Computed values

Compound; Symmetry; System; Method; Volume per atom [Å^3/atom]; measured
Ti4CoNiCu2; No. 99; +2.4% (110) biaxial strain; EAM (force field); 15.0; -
rock-salt PbSe; Fm-3m; +1.6% uniaxial strain along [110]; GFN1-xTB (tight binding); 26.1; unstrained PbSe (Fm-3m): volume 28.71 Å³/atom (diffraction)
SiZr3O8; No. 115; -; MACE-MPA-0 (machine-learned potential); 11.3; -
Fe2CoCu; Cmcm; -; PET-OMat-S (machine-learned potential); 11.5; -
α-quartz silica; -; -; PBE+D2; 12.5; volume 12.56 Å³/atom (298 K, diffraction)
GeZr4O10; I4/mmm; -; GGA-PBEsol; 10.6; -
CuH; P63mc; +1% biaxial strain in the (10-10) plane; GGA-PBEsol; 7.9; unstrained CuH (P63mc): volume 8.36 Å³/atom (diffraction)
WAl2NbCo8; No. 156; -; PET-OMat-S (machine-learned potential); 12.0; -
gold dioxide (AuO2); No. 69; -1.5% (001) biaxial strain; rev-vdW-DF2; 16.3; -
HgPBr; Cm; +0.75% biaxial strain in the (001) plane; LDA; 25.7; -
cobalt diantimonide (CoSb2); No. 58; -; PET-MAD-S 1.6 (machine-learned potential); 20.2; -
PbSrZr2O6; No. 38; -; MACE-MPA-0 (machine-learned potential); 15.1; -